{"compound": "FePdNi2", "space_group": "No. 160", "system": "-3% uniaxial strain along [0001]", "method": "EAM (force field)", "mean atomic volume [Å³/atom]": 12.1}
{"compound": "CaGa4O7", "space_group": "No. 15", "system": "-1% biaxial strain in the (001) plane", "method": "GFN1-xTB (tight binding)", "mean atomic volume [Å³/atom]": 13.1, "experiment": "unstrained CaGa4O7 (C2/c): volume 13.36 Å³/atom (diffraction)"}
{"compound": "Zn3S2Se", "space_group": "R3", "method": "DFT (PBEsol)", "mean atomic volume [Å³/atom]": 20.3}
{"compound": "LiAgMn2O4", "space_group": "No. 10", "system": "no spin", "method": "DFT (PBE)", "mean atomic volume [Å³/atom]": 10.9}
{"compound": "w-boron nitride", "system": "+1.6% biaxial strain in the (11-20) plane", "method": "DFT (PBEsol)", "mean atomic volume [Å³/atom]": 6.1, "experiment": "unstrained BN (F-43m): volume 5.91 Å³/atom (diffraction)"}
{"compound": "silicon carbide (SiC)", "space_group": "No. 194", "method": "PET-OMAD-S+D3(BJ) (machine-learned potential)", "mean atomic volume [Å³/atom]": 15.4, "experiment": "SiC (R3m): volume 10.33 Å³/atom (diffraction)"}
{"compound": "cubic perovskite CsHgCl3", "system": "-0.75% uniaxial strain along [110]", "method": "DFT (PBE)", "mean atomic volume [Å³/atom]": 31.4, "experiment": "unstrained CsHgCl3 (Pm-3m): volume 32.20 Å³/atom (diffraction)"}
{"compound": "GaAl3P4", "space_group": "No. 8", "method": "r2SCAN meta-GGA", "mean atomic volume [Å³/atom]": 20.4}
{"compound": "Sr2AlSbO6", "space_group": "No. 225", "method": "LAK", "mean atomic volume [Å³/atom]": 11.9}
{"compound": "CrVMoO7", "space_group": "P-1", "method": "PBE+U", "mean atomic volume [Å³/atom]": 14.8, "experiment": "volume 13.93 Å³/atom (293 K, diffraction)"}
{"compound": "Cd4Pd3AuPb4", "space_group": "No. 21", "method": "SevenNet-0 (machine-learned potential)", "mean atomic volume [Å³/atom]": 23.0}
{"compound": "Sc3RhC4", "space_group": "Immm", "method": "MACE-MPA-0 (machine-learned potential)", "mean atomic volume [Å³/atom]": 11.7, "experiment": "Sc3RhC4 (C2/m): volume 11.55 Å³/atom (diffraction)"}